When Ba4Be4Si19 in I-43m (element: Ba) is calculated with r2SCAN, harmonic, the r2SCAN wavenumber of the lowest Γ-point optical phonon (negative when imaginary) is 71 1/cm, the maximum Γ-point phonon frequency ω_max (r²SCAN, no non-analytic term correction) is 548 1/cm, the DFT (r2SCAN) frequency of the lowest-lying period-doubling lattice mode (imaginary taken as negative) is 65 1/cm, the max. imag. phonon freq. (r2SCAN, listed as negative, 0 if none) is 0 1/cm, the max. phonon freq. (r2SCAN) is 551 1/cm and the average phonon frequency (r2SCAN) is 294 1/cm.
We ran r2SCAN on La2FeGa6 in Fm-3m and found that its highest magnetic moment on any atom is 2.77 Bohr magnetons, its μ_0M_s is 0.17 T, its spin polarization ratio at the Fermi energy (absolute value) is 14 % and its magnetic energy difference ΔE = E_other − E_FM (lowest-energy other order) is 70 meV per magnetic atom.
As measured, CaSO4 (Cmcm) has a volume of 12.73 Å³/atom (diffraction). We ran r2SCAN on CaSO4 in Cm and found that its volume per atom is 19.3 Å³ per atom.
When ScMgNi5 in R3m (compare: mixture) is calculated with BEEF-vdW against the same mixture relaxed again, the reaction energy for formation from competing phases with the BEEF-vdW functional is 10 meV atom⁻¹.
We ran r2SCAN on Mn2CuAl3 in C2/m and found that its magnetic moment per atom is 0.00 μB/atom.
We ran r2SCAN on Ti2Sn in P63/mmc and found that its E_f is -0.37 eV/atom.
We ran r2SCAN+U+rVV10 on TiO(NO3)2 in P21/m and found that its volume per atom is 12.0 Å³ per atom.
When tetragonal SrCuO2 is calculated with r2SCAN+U+rVV10, the volume per atom is 13.1 Å³ per atom.
We ran r2SCAN on BaPt3Zn2P2 in P-3m1 (remark: the crystal is unstable) and found that its energy change ΔE_rxn on separating out solid Zn is -3.17 eV per Zn atom.
We ran r2SCAN on YZrSbO6 in P21/c (no spin) and found that its volumetric mass density is 5.86 g/cm³ and its crystal binding energy relative to isolated atoms is 6.23 eV/atom.
When GeMoO4 in P-1 is calculated with r2SCAN, the compression modulus is 244 GPa.
We ran r2SCAN on La2AgO4 in P21/c and found that its calculated minimum direct band gap is 1.34 eV.